First-principles data

[HISS] Ti3InSi2 in P4/mmm, no. 123: computed band gap = 0.00 eV
[r2SCAN0] Ca3NbVO8 in Cm: computed band gap = 6.43 eV
[PBEsol+DMFT] Ta2NbWO6 in R3, no. 146: computed band gap = 0.00 eV
[HSE] Ta2Ti3Mn in R-3m, no. 166: computed band gap = 0.00 eV
[optPBE-vdW] SrAu2Te2 in P-3m1: computed band gap = 0.00 eV
[HSE] RhPtNiAl3 in P3m1, no. 156, -4.5% biaxial strain in the (0001) plane, other dimensions held: computed band gap = 0.00 eV
[HSE] LaCoZn in P-6m2: computed band gap = 0.00 eV
[RS-DDH] chalcopyrite LGSe: computed band gap = 3.47 eV [measured: band gap 3.4 eV (powder, optical band gap)]
[HISS+SOC] Zn4SSe2Te in P-4m2, no. 115: computed band gap = 2.28 eV
[AK13] cubic calcium fluoride: computed band gap = 9.81 eV [measured: band gap 11.6 eV]
[PBEsol+D3(BJ)] BeCd2Te3 in P3m1, no. 156, -2.4% biaxial strain in the (0001) plane: computed band gap = 0.96 eV
[HSE] Ba3OS2 in P-3m1, no. 164: computed band gap = 3.09 eV
[revM11] Sr2CdSb2 in Cmc21, +0.5% uniaxial strain along [001]: computed band gap = 5.12 eV
[vdW-DF-cx] Ti2CoP in Amm2: computed band gap = 0.00 eV
[r2SCAN+rVV10] Ga3Al3TeSe2S3 in P31m, no. 157, -1% biaxial strain in the (0001) plane: computed band gap = 1.64 eV
[GGA-PBEsol] Au10InSn in C2/m, no. 12: computed band gap = 0.00 eV